First-principles data

Task: estimate the CAM-B3LYP result for monoclinic Li3ClIBr (Cc, No. 9).
Answer: calculated band gap Eg 8.31 eV

Task: estimate the DFT (LDA) result for hexagonal CuCaGe (P-6m2, No. 187).
Answer: calculated band gap Eg 0.00 eV

Q: What does evGW0@r²SCAN give for cubic Hg3MgTe4 (P-43m, No. 215)?
A: The calculated band gap Eg is 0.70 eV.

Task: estimate the PBEsol+DMFT result for rhombohedral Pt3Ru2 (R-3m, No. 166) (biaxially strained by +0.8% in the (0001) plane).
Answer: calculated band gap Eg 0.00 eV

Q: What does LAK give for Mg2ScSn (P4/mmm)?
A: The calculated band gap Eg is 0.00 eV.

Q: What does DFT-PBEsol give for trigonal MoCaAsO6 (P312, No. 149) (lattice parameters set to BaMoAsO6 values)?
A: The calculated band gap Eg is 0.00 eV.

Q: What does HSE06+D3(BJ) give for trigonal Sn2Ti3S5Se5 (P3m1, No. 156) (under 8 GPa pressure)?
A: The calculated band gap Eg is 0.00 eV.

Task: estimate the HISS+SOC result for orthorhombic Ga4NP2As (Pmm2, No. 25).
Answer: calculated band gap Eg 1.32 eV

Q: What does HSE06+D3(BJ) give for Cu2SiO3 (Cmc21) (-1.6% biaxial strain in the (100) plane)?
A: The calculated band gap Eg is 2.91 eV.

Q: What does DFT-r2SCAN give for cubic AlB3N4 (P-43m, No. 215) (under uniaxial strain of -1.5% in the [111] direction)?
A: The calculated band gap Eg is 4.04 eV.

Task: estimate the HISS result for tetragonal Nb2Ta3 (I4/mmm, No. 139).
Answer: calculated band gap Eg 0.00 eV

Q: What does revM11 give for pyrite-type SnO2?
A: The calculated band gap Eg is 8.22 eV.
In the lab, SnO2 (phase not stated) shows a band gap of 3.6 eV (bulk, approximate).

Q: What does vdW-DF-C09 give for rhombohedral YAuTe2 (R3m, No. 160)?
A: The calculated band gap Eg is 0.00 eV.

Task: estimate the HISS result for cubic GaCoRuTi (F-43m, No. 216) (under 8 GPa pressure) (remark: doubtful).
Answer: calculated band gap Eg 0.76 eV

Task: estimate the LAK result for tetragonal Pb2W4La2SiGeC2 (I4mm, No. 107).
Answer: calculated band gap Eg 0.00 eV

Q: What does optPBE-vdW give for RhPt5 (C2/m)?
A: The calculated band gap Eg is 0.00 eV.

Q: What does DFT-HSE06 give for trigonal Al5GaN6 (P31m, No. 157)?
A: The calculated band gap Eg is 5.19 eV.

Task: estimate the r²SCANh result for cubic AlGa3Sb4 (P-43m, No. 215).
Answer: calculated band gap Eg 1.08 eV

Q: What does revTPSS give for cubic PtTa3N (Pm-3m, No. 221)?
A: The calculated band gap Eg is 0.00 eV.

Q: What does DFT (LDA) give for rhombohedral ZnCN2 (R-3m, No. 166)?
A: The calculated band gap Eg is 1.94 eV.
As measured, ZnCN2 (I-42d) has a band gap of 4.32 eV (indirect gap).

Task: estimate the SCAN0 result for orthorhombic GaIn3P3Sb (Pmm2, No. 25).
Answer: calculated band gap Eg 1.42 eV

Task: estimate the DFT-HSE06 result for diamond (C) (biaxially strained by -3% in the (110) plane).
Answer: calculated band gap Eg 4.90 eV
Measurements on unstrained C (diamond, Fd-3m) find a band gap of 5.5 eV.

Q: What does DFT-HSE06 give for tetragonal La2SbTe (P4/mmm, No. 123)?
A: The calculated band gap Eg is 0.00 eV.

Q: What does M06-2X give for 2H-AlAgO2 (biaxially strained by +1.5% in the (11-20) plane)?
A: The calculated band gap Eg is 6.27 eV.
In the lab, unstrained AlAgO2 (orthorhombic β, Pna21) shows a band gap of 2.95 eV.